Calculated properties

CuNa$_4$I$_5$ [Immm]; DFT (r2SCAN) (remark: without LO-TO splitting); maximum zone-center phonon frequency (no LO-TO splitting): 176 1/cm
fluorite-type platinum dialuminide [Fm$\bar{3}$m]; HISS; V/N: 17 Å³/atom; vs experimental value: volume 17.20 Å³/atom (diffraction)
ordered Zn$_{1.5}$Cd$_{0.5}$AlPN$_4$ [P1]; HISS; calculated electronic band gap: 4.6 eV
GaAgFr$_2$F$_6$ [Fm$\bar{3}$m], biaxial ε$_∥$ = -1.5%, (111) plane; HSE03; calculated lowest direct bandgap: 4.553 eV; energy relative to the unstrained structure: 1.792 meV per atom; avg. in-plane stress (+ = tension): -1.061 GPa
ordered W$_{0.5}$Mo$_{0.5}$TiC$_2$ [R3m]; DFT (r2SCAN); V/N: 10 Å³/atom
tetragonal PtRh2ErB [P4/mmm]; PET-OMat-S (machine-learned potential); arithmetic mean of the Voigt and Reuss shear moduli: 73.53 GPa; E$_{Hill}$: 195.1 GPa; single-crystal elastic constant C11: 307.6 GPa; single-crystal elastic constant C12: 132.9 GPa; single-crystal elastic constant C13: 116.8 GPa; single-crystal elastic constant C33: 343.1 GPa
ordered Ba$_{0.5}$Sr$_{0.5}$Zn$_2$InGa [Amm2]; HISS (remark: doubtful); density of states within about 0.2 eV of the Fermi energy: 0.304 states/eV per atom
iridarsenite (iridium diarsenide); B1WC; calculated lowest direct bandgap: 1.760 eV